First-principles data

- orthorhombic PbGeH8 (Amm2, No. 38): GGA-PBEsol unit cell dimension a 4.458 Å, cell length b 4.100 Å, c 10.58 Å, density 4.946 g/cm^3, nearest-neighbor distance averaged over all atoms 1.106 Å
- Al4SbAs3 (P-43m): GFN1-xTB (tight binding) GH 13.53 GPa, E_VRH 38.07 GPa, single-crystal elastic constant C11 88.60 GPa, single-crystal elastic constant C12 57.76 GPa, single-crystal elastic constant C44 12.40 GPa
- zinc-blende CdS (F-43m): revPBE+D3(BJ) calculated band gap 1.23 eV; vs observed: band gap 2.4 eV (sphalerite)
- Co2PdNiGe4 (Pm), +1.5% biaxial strain in the (001) plane: r²SCAN density of electronic states g(E) within roughly 0.2 eV on either side of the Fermi level 0.389 states/eV per atom
- trigonal CaZn2P2 (P-3m1, No. 164), ε_biax = +1.5% in the (10-10) plane: GGA-PBEsol min. optical phonon freq. at Γ (imag. as negative) 85.57 cm-1
- orthorhombic Ba2LaAg3O7 (Pmmm, No. 47): vdW-DF2 density of electronic states g(E) within roughly 0.4 eV on either side of the Fermi level 0.290 states/eV per atom
- monoclinic Y6ScInN8 (C2/m, No. 12), -1.2% strain applied along the [001] axis: PET-MAD-S 1.6 (machine-learned potential) energy relative to the unstrained structure 1.637 meV atom⁻¹, uniaxial stress (tension positive) -3.195 GPa
- tetragonal Ti2Ru4RhAl3 (P4mm, No. 99), ε_biax = -1.5% in the (110) plane: GGA-PBEsol atomic volume 13.3 A^3/atom
- MoWS4 (P-6m2), -1% biaxial strain in the (0001) plane: r²SCAN calculated smallest direct gap 1.833 eV; vs observed: unstrained MoWS4 (alloy, P63/mmc): smallest direct gap 1.92 eV (80 K, reflectance)
- tetragonal GeSi7 (P-4m2, No. 115), ε_biax = -3% in the (001) plane: Tersoff (force field) min. optical phonon freq. at Γ (imag. as negative) 135.7 cm-1
- β-MoSi2 (P6222), +1.6% uniaxial strain along [1-100]: GGA-PBEsol min. optical phonon freq. at Γ (imag. as negative) 192.1 cm-1
- CsCl-type AgZn: GGA-PBEsol density 9.534 g/cm^3, nearest-neighbor distance averaged over all atoms 2.696 Å, unit cell dimension a 3.113 Å, Ag-site bond length averaged over the 8 nearest neighbours 2.696 Å; vs observed: a = 3.16 Å (β', cP2)
- tetragonal HfZr4O10 (I4/mmm, No. 139), ε_biax = -2.25% in the (001) plane: GGA-PBEsol unit cell dimension a 3.496 Å, c 25.53 Å, density 7.489 g/cm^3, nearest-neighbor distance averaged over all atoms 2.162 Å, shortest O nearest-neighbour distance 2.154 Å, longest O bond length in the first coordination shell 2.168 Å
- WS2, freestanding sheet: GGA-PBE (remark: without LO-TO splitting) highest Γ-point phonon frequency 426 cm-1
- tetragonal Ba3Ge2 (P43212, No. 96): PBE+D3 calculated band gap 0.42 eV
- rhombohedral ZnGeO3 (R32, No. 155): GGA-PBEsol formation enthalpy -1.63 eV atom⁻¹